Computed values

formula  space group  theory  volume per atom [Å^3/atom]  measured
Si2SnGe  P-4m2  BLYP  26.7  -
tantalum vanadium nitride TaVN2  Imm2  MACE-MPA-0 (machine-learned potential)  10.0  -
WAsBr  Pm  r²SCAN+D3(BJ)  21.2  -
Cd2HgSeTe2  P3m1  PET-MAD-S 1.6 (machine-learned potential)  33.2  -
MgIn3 intermetallic  R-3m  DFT (PBE)  25.4  -
Ba2CaB2O6  C2/m  MACE-MPA-0 (machine-learned potential)  14.5  volume 13.76 Å³/atom (diffraction)
indium gallium aluminum oxide InGaAl2O6  R3  DFT (PBE)  10.0  -
Ga2AsN  P-4m2  PET-MAD-S 1.6 (machine-learned potential)  16.5  -